Simulation summary

r²SCAN run on Au3In5Sb (Imm2), (010) facet, 20.9 Å thick layer finished: mean distance to the nearest neighbour = 2.843 Å, distance between the film's outermost nuclei = 19.42 Å, shortest distance between two atoms = 2.793 Å
BEEF-vdW run on CoGeV (Pnma), (100) facet, 6.0 Å thick layer (remark: doubtful: it includes the strain energy of another functional's geometry) finished: surface energy = 2.0 J/m²
MS0 run on NiAl5 (P-3m1), (10-10) surface, 9.8 Å film finished: computed band gap = 0.0 eV
r2SCAN+D3(BJ) run on Mo3SSe7Ta (P3m1), neutral S self-interstitial (S_i), 36-atom supercell finished: largest shift of a host atom = 1.500 Å
r2SCAN+rVV10 run on barite-type BF4K, (001) facet, 10.5 Å thick layer finished: ionization potential = 9.3 eV
r²SCAN run on BaCuZn2 (R3m), (11-20) facet, 4.3 Å thick layer finished: density of states within about 0.2 eV of the Fermi level = 0.852 states/eV per atom
GGA-PBEsol run on ilmenite-type CdO3Sn, neutral antisite Cd on the Sn sublattice (Cd_Sn), 40-atom supercell finished: net spin moment of the cell = 2 μB, largest spin moment on one atom = 0.231 μB
r²SCAN run on AlAsIn3N3 (P3m1) finished: lattice constant a = 3.646 Å, lattice constant c = 11.88 Å
rev-vdW-DF2 run on CaZn (Pm-3m), (110) facet, 5.1 Å thick layer finished: density of states within about 0.2 eV of the Fermi level = 0.778 states/eV per atom
HSE run on Br2Cl4Cs2Ir (I4/mmm) finished: net moment = 0.1 μB per atom
DFT-LDA run on AlCu2Ti (Fm-3m), Al-site Si (Si_Al), 1 out of 8 (remark: doubtful: it includes the strain energy of another functional's geometry) finished: substitution energy = 0.4 eV
rVV10 run on I6VZr (P-31m), I-site Br (Br_I), 1 out of 18 (remark: not the ground state) finished: substitution energy = -0.4 eV
DFT-LDA run on AsP2Ta3 (P-6m2), (11-20) facet, 9.9 Å thick layer (remark: doubtful: it includes the strain energy of another functional's geometry) finished: surface energy = 2.7 J/m²
HISS+SOC run on double perovskite Ba2CdO6Te, (110) facet, 11.8 Å thick layer (remark: doubtful: it includes the strain energy of another functional's geometry) finished: surface energy = 1.1 J/m²
GGA-PBEsol run on ScInTe2, (10-10) film, about 11 Å thick (on the ordered crystal's own axes) finished: lattice constant a = 4.143 Å, lattice constant b = 23.43 Å, mean distance to the nearest neighbour = 2.871 Å, height between the outermost atoms = 9.931 Å
rev-vdW-DF2 run on AgAl3Ni2 (P4/mmm), (110) facet, 10.2 Å thick layer finished: work function = 4.8 eV
MACE-MPA-0 (machine-learned potential) run on PdPtSi2Zr (I-4m2) finished: volume = 16 Å³ per atom
r²SCAN run on Nb3Ta10 (P-1), neutral Ta vacancy (V_Ta) (next to 8 Ta), 26-atom supercell finished: density of states within about 0.4 eV of the Fermi level = 1.194 states/eV per atom
r²SCAN run on O2Si (P1), Si-site Fe (Fe_Si) (site 4 of 4), 1 out of 8 finished: substitution energy = 6.3 eV
GGA-PBEsol run on Ni5ZnP (P4/mmm), C substituting for P, 1 in 4 finished: substitution energy = 3.0 eV
vdW-DF-cx run on WTi2Si2C5 (R3m), N substituting for C (site 5 of 5), 5% N (remark: doubtful: a reported test of magnetic order or of stability may not show what is said of it) finished: density of states within about 0.4 eV of the Fermi level = 0.210 states/eV per atom
HSE run on CdGeK2Se4, (100)-oriented film, about 8 Å thick, orientation given in the ordered crystal's axes, with sulfur in place of the outermost selenium finished: ionization potential = 6.2 eV
r²SCAN run on C6Ta5W (C2/m) finished: lattice constant a = 10.43 Å, lattice constant b = 3.147 Å, lattice constant c = 8.871 Å, density = 14.62 g/cm³, mean distance to the nearest neighbour = 2.206 Å, β of the conventional cell = 115.1 °
HSE run on Co2HfIr2TiZn2 (P-4m2), neutral Co vacancy (V_Co), 32 atoms per supercell, pure elements as reference (remark: doubtful: it includes the strain energy of another functional's geometry) finished: defect formation energy = 1.2 eV
GGA-PBEsol run on Ag3AuBi4Sr4 (P-43m) finished: shear modulus (Hill average) = 20.98 GPa, Young's modulus (Hill average) = 54.69 GPa, highest zone-centre vibration of the computed cell = 138.0 cm⁻¹, energy of mixing from SrAuBi and SrAgBi in the F-43m structure = 1.526 meV/atom, Poisson's ratio (Hill average) = 0.303, longitudinal speed of sound in a polycrystal = 3.042 km/s
HSE run on Bi3O7Sb (P-1), Bi-site As (As_Bi) (6-fold site), 1 out of 12 finished: computed widest gap near the Fermi level = 3.699 eV, computed gap between filled and empty levels = 3.699 eV [measured: undoped Bi3O7Sb (P-1): band gap = 2.71 eV (powder, UV-vis diffuse reflectance)]
GGA-PBEsol run on Br6Cs2Ta (P-3m1), (0001) facet, 18.8 Å thick layer finished: computed band gap = 0.0 eV
HSE run on In2NSc6 (Fm-3m), (111) facet, 5.1 Å thick layer finished: work function = 4.1 eV
HSE run on Ba5CrN5 (C2/m) finished: computed widest gap near the Fermi level = 0.741 eV, computed gap between filled and empty levels = 0.463 eV
r2SCAN+SOC run on OSc4Zr (P-1), neutral Zr self-interstitial (Zr_i), 36-atom supercell finished: density of states within about 0.4 eV of the Fermi level = 0.999 states/eV per atom
PBEsol+DMFT run on Ca2Ir3Rh (R-3m) finished: computed band gap = 0.0 eV
r²SCAN run on Au2Cu (I4/mmm), Au-site Ni (Ni_Au), 1 out of 18 (remark: doubtful: the cells may differ in a second way, such as a distortion that only some of them made, so their differences needn't come from the stated change) finished: lattice constant a = 2.830 Å, lattice constant c = 11.46 Å